{"compound": "RhCu11", "space_group": "C2/m", "method": "DFT (PBEsol)", "elastic Debye temperature [K]": 365.2}
{"compound": "PbSn2Mg2Te5", "space_group": "I4mm", "system": "+2% uniaxial strain along [110]", "method": "HSE06 hybrid DFT", "mean transverse strain [%]": -0.177}
{"compound": "CoGeIr₂Ni₃Si₅", "space_group": "Pmm2, #25", "method": "DFT (PBEsol)", "energy of formation [eV/atom]": -0.48}
{"compound": "La₄MgSr", "space_group": "P4/mmm, #123", "method": "DFT (PBEsol)", "bulk modulus [GPa]": 25}
{"compound": "Cl₂O₆P₂Zr", "space_group": "P-3m1, #164", "method": "MS0", "remark": "doubtful", "mean electron mass [m_e]": 1.35}
{"compound": "body-centered cubic vanadium", "system": "+2.25% uniaxial strain along [111]", "method": "MEAM (force field)", "volume [Å³/atom]": 13.6, "measured": "unstrained V (Im-3m): volume 13.86 Å³/atom (diffraction)"}
{"compound": "nickel", "space_group": "Pm-3n, #223", "method": "DFT-LDA", "volume [Å³/atom]": 10.3, "measured": "Ni (Fm-3m): volume 10.94 Å³/atom (diffraction)"}
{"compound": "AgCsS₃", "space_group": "C2/c, #15", "system": "+2% biaxial strain in the (001) plane", "method": "r2SCAN meta-GGA", "mean electron mass [m_e]": 0.57}